Computed values

Compound, Space group, Method, Remark, Mean atomic volume [Å³ per atom], experimental value
AlTi3O, "Cmcm, orthorhombic", DFT (r2SCAN), -, 14, -
Pt3CuRuTa, "R3m, rhombohedral", MACE-MPA-0 (machine-learned potential), -, 15, -
Mn3Cr8Si5, Pm-3m, hybrid DFT (HSE06), doubtful, 12, -
Co5Ni, Pm, EAM (force field), -, 11, -
Be3Hg2Se3Te2, "Cm, monoclinic", DFT (PBEsol), -, 23, -
Ta2ZrC3, "C2/c, monoclinic", DFT (r2SCAN), -, 12, -
antifluorite lithium oxide, -, DFT (PBEsol), -, 8, volume 8.22 Å³/atom (diffraction)
Sc6IrO12, R-3, DFT (PBEsol), -, 11, -
ZnPd2Ba6, "P-31m, trigonal", DFT (r2SCAN), -, 48, -
Al2In3P3Sb2, "Cm, monoclinic", SG4, -, 27, -
MnTl2Br2Cl4, "I4/mmm, tetragonal", DFT (r2SCAN), -, 27, -
Mg4La2AuAg, Amm2, PET-OMAD-S (machine-learned potential), -, 24, -
BaGe3Te4, "Pm, monoclinic", PET-OMat-S (machine-learned potential), -, 33, -
PdNiRh8Ti6, "I4/mmm, tetragonal", PET-OMat-S (machine-learned potential), -, 15, -
PtIrW2, "P4/mmm, tetragonal", r2SCAN+rVV10+SOC, -, 15, -
PtCa2O4, "Pbam, orthorhombic", DFT (r2SCAN), -, 13, -
La4Ti3O12, R-3, DFT (r2SCAN), -, 12, volume 12.33 Å³/atom (diffraction)
MgYAl, P63/mmc, SOGGA, -, 22, -
SnPb3S3Se, "R3m, rhombohedral", DFT (PBEsol), -, 26, -
Sn4MnTe2Se3, "Cm, monoclinic", DFT (r2SCAN), -, 28, -
Cu5Ge, C2/m, SevenNet-0 (machine-learned potential), -, 12, -
Co9Y2Lu, "R-3m, rhombohedral", SevenNet-0 (machine-learned potential), -, 14, -
BiLaO2Br2, "P4mm, tetragonal", rev-vdW-DF2, -, 21, -
AlSiO3, "P-31m, trigonal", DFT (r2SCAN), -, 11, -